Computed values

compound & symmetry & system & method & remark & result & experiment \\
\hline
In₃Ga₃Se₄Te₂ & Cm & - & PBE+D3(BJ) & - & calculated Eg^dir 0.354 eV & - \\
Mo & Im-3m & (110) surface, 11.0 Å film & DFT (PBE) & - & workfunction 4.20 eV & work function = 4.95 eV ((110) face) \\
ScBiSb2Te6 & - & neutral Te vacancy (site 4 of 6) in a sheet, 20-atom cell & DFT (PBEsol) & doubtful & E_vac − E_VBM 4.76 eV & - \\
ScAlGa₂N₄ & R3m & neutral missing Ga atom (site 2 of 2), biaxial ε∥ = +0.8% on (0001), 32 atoms/cell & DFT (PBE) & - & avg. 1NN radial relaxation around the defect (+ outward, − inward) 0.112 Å; maximum change in position of a host atom 0.122 Å & - \\
scheelite-type NaO4I & I41/a & (001) surface, 11.7 Å film & DFT (r2SCAN) & - & nearest-neighbor distance averaged over all atoms 1.890 Å; height difference between the highest and lowest nuclei in the film 10.88 Å; minimum atomic pair distance r_min 1.770 Å & - \\
Si2CGe & P-4m2 & Ga substituting for Si, 25% Ga & DFT (PBE) & - & cell length c 5.387 Å; average bond length at the dopant site (2 nearest neighbors) 2.187 Å; per-atom volume change ΔV/V0 1.906 % & - \\
PtS₂ & P3̄m1 & 2D slab, 1 monolayer & HSEsol & - & E_vac − E_VBM 7.13 eV & - \\
SiC & C2/m & (100) surface, 10.0 Å film & hybrid DFT (HSE06) & - & calculated Eg^dir 2.024 eV & bulk SiC (cubic, F-43m): smallest direct gap = 6.0 eV (300 K) \\